Computed values

Calculations on Y2ScInN4 in R-3m with DFT (PBEsol) yield a lowest zone-centre optic mode frequency (negative when imaginary) of 93.37 1/cm, a direction-averaged lattice contribution to the thermal conductivity at 300 K of 8.315 W/(m·K), a lattice thermal conductivity perpendicular to the c axis at 300 K of 9.593 W/(m·K), a c-axis component of the lattice thermal conductivity tensor at 300 K of 5.760 W/(m·K) and an orientation-averaged phonon thermal conductivity at 300 K for isotopically pure material of 8.319 W/(m·K).
With revTPSS, we obtain for AuGa2 in Fm-3m an E_f of -0.19 eV atom⁻¹.
Calculations on InAl2N3 in I-4m2 with DFT (PBEsol) yield a lowest zone-centre optic mode frequency (negative when imaginary) of 156.2 1/cm, a direction-averaged lattice contribution to the thermal conductivity at 300 K of 91.40 W/(m·K), a lattice thermal conductivity perpendicular to the c axis at 300 K of 111.8 W/(m·K) and an orientation-averaged phonon thermal conductivity at 300 K for isotopically pure material of 92.00 W/(m·K).
With SevenNet-l3i5 (machine-learned potential), we obtain for Ta3AlC in Pm-3m a lowest zone-centre optic mode frequency (negative when imaginary) of 84.22 1/cm.
With PBE0, we obtain for LiScS2 in R-3m (+2.25% uniaxial strain along [1-100]) a calculated energy gap of 3.16 eV.
Calculations on rock-salt PbSe in Fm-3m (+1.5% uniaxial strain along [001]) with SCAN yield a m_e* of 0.14 mₑ. When unstrained PbSe (NaCl-type, Fm-3m) is measured, the electron mass is 0.048 m_e (density-of-states).
With DFT (PBEsol), we obtain for GaBP2 in P-4m2 (at 3 GPa) a V/N of 15.1 A^3/atom.
Calculations on ScAu in R-3m with DFT (PBEsol) yield a V/N of 18.9 A^3/atom. In the lab, ScAu (Pm-3m) shows a volume of 19.14 Å³/atom (diffraction).
Calculations on L10 PtZn with PET-MAD-S 1.6 (machine-learned potential) yield a single-crystal elastic constant C44 of 94.91 GPa, a ν_H of 0.338, a polycrystalline longitudinal elastic wave velocity v_l of 4.170 km s⁻¹, a shear sound speed (polycrystalline) of 2.062 km s⁻¹ and a Debye temperature (elastic) of 284.9 K.
Calculations on Y3AgIr2 in P-3m1 with DFT (PBEsol) yield a calculated density of 10.35 g/cm3, a mean distance to the closest neighbouring atom of 2.954 Å, a unit-cell parameter a of 4.849 Å, a unit-cell parameter c of 5.981 Å, a mean bond length at the Ir site for 8-fold coordination of 2.969 Å and a mean bond length at the Ag site for 8-fold coordination of 2.995 Å.
With r2SCAN meta-GGA, we obtain for ordered Ta0.5Nb0.5C in P-6m2 an ab-plane ρ × λ of 11.22 10⁻¹⁶ Ω m² and a c-axis resistivity–mean free path product of 6.528 10⁻¹⁶ Ω m².
With GLLB-SC, we obtain for GaP a m_e* of 0.31 mₑ. Measurements on GaP (F-43m) find an electron mass of 0.25 m_e (n-type, cyclotron mass, B along [100], pulsed-field cyclotron resonance).